Calculations on Hf2TiVO8 (Pmmm) with SevenNet-l3i5 (machine-learned potential) yield a volume of 11.6 Å³ per atom.
With r²SCAN, we obtain for cubic ZrIrCo4 (F-43m, #216) (+1% uniaxial deformation along [001]) a volume of 12.9 Å³ per atom.
Calculations on monoclinic W2Au (C2/m, #12) with HISS yield a volume of 16.3 Å³ per atom.
Experimentally, CdO (Fm-3m) has a volume of 12.94 Å³/atom (diffraction). With LDA, we obtain for cubic CdO (Fm-3m, #225) a volume of 12.5 Å³ per atom.
With optPBE-vdW, we obtain for Pb2SnSTeSe (Cm) a volume of 30.9 Å³ per atom.
With PBEsol, we obtain for orthorhombic ordered Mg0.25Cd0.25Hg0.5Te (Pmm2, #25) a volume of 34.2 Å³ per atom.
Calculations on monoclinic Ag2Sb2MnSe6 (C2/m, #12) with PBEsol yield a volume of 22.7 Å³ per atom.
Calculations on Mg2Pt9Au (P4/mmm) with MS-B86bl yield a volume of 15.1 Å³ per atom.
When SrCl2 (Fm-3m) is measured, the volume is 28.23 Å³/atom (diffraction). Calculations on hexagonal SrCl2 (P63/mmc, #194) with vdW-DF3-opt1 yield a volume of 23.9 Å³ per atom.
Calculations on monoclinic Na3Mn2AsO6 (C2/m, #12) with PBEsol yield a volume of 11.0 Å³ per atom.
When unstrained Ni (Fm-3m) is measured, the volume is 10.94 Å³/atom (293 K, diffraction). With LDA, we obtain for fcc Ni (+0.5% (110) biaxial strain) a volume of 10.1 Å³ per atom.
When unstrained Fe3Ge (P63/mmc) is measured, the volume is 12.21 Å³/atom (diffraction). With MACE-MPA-0 (machine-learned potential), we obtain for cubic Fe3Ge (Fm-3m, #225) (+2% (110) biaxial strain) a volume of 12.3 Å³ per atom.
Experiment gives WB2 (P6/mmm) a volume of 8.03 Å³/atom (diffraction). Calculations on rhombohedral WB2 (R-3m, #166) with PBEsol yield a volume of 9.1 Å³ per atom.
With PBEsol, we obtain for orthorhombic PdCoCu4 (Pmmm, #47) a volume of 11.8 Å³ per atom.
Calculations on tetragonal NbRh2Fe (P4/mmm, #123) with SevenNet-0 (machine-learned potential) yield a volume of 14.6 Å³ per atom.
Calculations on rhombohedral Mo6Ni7 (R-3m, #166) with PBEsol yield a volume of 12.5 Å³ per atom.